Calculated properties

With r2SCAN meta-GGA, we obtain for Cs$_6$TiVO$_7$ [Pc, #7] a largest spin moment on one atom of 0.900 μB.
With rev-vdW-DF2, we obtain for MnPS$_3$ [C2/m, #12] a largest spin moment on one atom of 4.156 μB. Experimentally, it has an ordered moment of 4.43 μB (monoclinic layered, antiferromagnetic, for Mn, neutron powder diffraction).